Computed values

GGA-PBEsol run on (112̄0) trigonal PtCuGaAs surface (P3m1), 3.8 Å thick layer finished: calculated E_gap = 0.00 eV
GGA-PBEsol run on (100) tetragonal In₂BP₂As surface (I4̄m2), 3.8 Å thick layer finished: calculated E_gap = 0.26 eV
LDA (VWN) run on Janus SnSSe (P3m1), 2D sheet, layer count 3 finished: calculated E_gap = 0.55 eV; vs measured: SnSSe (alloy, P-3m1): band gap 1.59 eV (nanostructure, diffuse reflectance)
r²SCAN+rVV10 run on (010) orthorhombic ordered Ta₀.₅Nb₀.₅As₀.₅P₀.₅ surface (Imm2), 6.8 Å thick layer finished: calculated E_gap = 0.00 eV
DFT-LDA run on hexagonal WSeTe (P6₃mc), 2D sheet, layer count 3 finished: calculated E_gap = 0.16 eV
HSE06 hybrid DFT run on (010) alpha-SnS surface (Pnma), 4.0 Å thick layer finished: calculated E_gap = 1.86 eV; vs measured: bulk SnS (herzenbergite, Pnma): band gap 1.1 eV (indirect)
rSCAN run on cubic Co₃Pd (Pm3̄m) finished: calculated E_gap = 0.00 eV
r2SCAN meta-GGA run on monoclinic Ag₂In₅ (C2/m) finished: calculated E_gap = 0.00 eV